DFT results

Compound  Space group  System  Functional  Remark  Result  measured
BaSrTi2O6  I4mm, no. 107  (001) in-plane biaxial strain of -2.4%  GGA-PBEsol  -  volume per atom 12 Å³/atom  -
ZrVN2  Pmm2, no. 25  at the lattice parameters of NbVN2  GGA-PBE  -  DOS within ~0.2 eV of EF 0.666 states/eV per atom; avg. Fermi velocity vF 2.467 10⁵ m/s  -
ScCu2GaO4  P-3m1, no. 164  -  WC  -  formation enthalpy -2.0 eV/atom  -
Ti2HfCN2  I4/mmm, no. 139  -  MACE-MPA-0 (machine-learned potential)  -  elastic stiffness c44 155.1 GPa; Poisson's ratio (Hill) 0.226; longitudinal sound velocity vl (polycrystalline) 7.891 km/s; transverse acoustic velocity vT in polycrystalline form 4.697 km/s; ΘD (elastic) 705.3 K  -
rutile TiO2  P42/mnm  +1% biaxial strain in the (001) plane, other dimensions held  GFN1-xTB (tight binding)  -  frequency of the lowest Γ-point optical mode (negative values denote imaginary frequencies) -182.4 cm^-1  -
KAgSiF6  F-43m, no. 216  -  PET-MAD-S 1.6 (machine-learned potential)  -  bulk modulus K 51 GPa  -
ordered Cd0.5Zn0.5Te  P3m1, no. 156  -  r2SCAN meta-GGA  without LO-TO splitting  highest-frequency Γ mode without LO–TO splitting 171 cm^-1  -
YAl3N4  P3m1, no. 156  -  GGA-PBEsol  -  ρ_calc 3.873 g/cm^3; average nearest-neighbor distance 1.929 Å; length of lattice vector a 3.250 Å; lattice parameter c 21.18 Å; mean distance between the yttrium site and the 4 closest atoms 2.167 Å  -
SrGe2SiS5  Cm, no. 8  -  r2SCAN meta-GGA  -  calculated E_gap 1.0 eV  -
MgZn2O3  I-4m2  +2.4% biaxial strain in the (001) plane, other dimensions held  revPBE  -  calculated minimum direct energy gap 1.323 eV  MgZn2O3 (alloy, P63mc): band gap = 3.99 eV (film, optical transmission)
NiO  Fm-3m, no. 225  (110) in-plane biaxial strain of -0.8%  rigid-ion Morse (force field)  not the ground state  E_strain 1.446 meV per atom; mean in-plane normal stress in the tension-positive convention -3.187 GPa  -
Cu2MgHfO4  P-3m1, no. 164  -  GGA-PBEsol  -  formation enthalpy -1.8 eV/atom  -
Zn2SSe  R3m  at 2 GPa  GGA-PBE  -  hole effective mass mh* harmonically averaged over directions 0.305 m_0  -
Ba2HfZrO6  P4/mmm, no. 123  under uniaxial strain of +1.5% in the [001] direction  GGA-PBEsol  without LO-TO splitting  highest-frequency Γ mode without LO–TO splitting 677 cm^-1  -
Ge3Si  Cm  -  GGA-PBEsol  -  calculated minimum direct energy gap 0.435 eV  -
ZrMoSi4  P2, no. 3  -  MACE-MPA-0 (machine-learned potential)  -  Voigt–Reuss–Hill shear modulus 108.2 GPa; aggregate Young's modulus Y (VRH) 273.4 GPa; Poisson's ratio (Hill) 0.264; longitudinal sound velocity vl (polycrystalline) 7.806 km/s; transverse acoustic velocity vT in polycrystalline form 4.421 km/s; ΘD (elastic) 593.8 K  -